MnAu2 (I4/mmm): calculated and measured properties

Density: calculated: r2SCAN 14.84 g/cm³; PBE 14.72 g/cm³; PBEsol 15.54 g/cm³ | experiment: 15.33 g/cm³ (body-centred tetragonal, powder, Debye-Scherrer X-ray diffraction)
Net moment: calculated: OFR2 1.344 μB/atom; MS-B86bl 1.383 μB/atom; TPSS 1.356 μB/atom; PBE 1.345 μB/atom; PBEsol 1.323 μB/atom; SCAN+rVV10 1.383 μB/atom; AM05 1.319 μB/atom; LDA 1.29 μB/atom; vdW-DF-cx 1.337 μB/atom; r²SCAN+SOC 1.401 μB/atom; r2SCAN 1.403 μB/atom; r²SCAN+rVV10 1.395 μB/atom; optB86b-vdW 1.323 μB/atom; HSE06 1.461 μB/atom | experiment: 1.16 μB (saturation moment per atom, tetragonal, in a saturating field, field-induced ferromagnetic state, extrapolated to infinite field and 0 K, magnetization)
Lattice constant a: calculated: PBE 3.397 Å; r2SCAN 3.383 Å; PBEsol 3.339 Å | experiment: 3.363 Å (293 K, X-ray diffraction)
Lattice constant c: calculated: PBEsol 8.63 Å; r2SCAN 8.751 Å; PBE 8.791 Å | experiment: 8.759 Å (quoted experimental cell); 8.75 Å (body-centred tetragonal)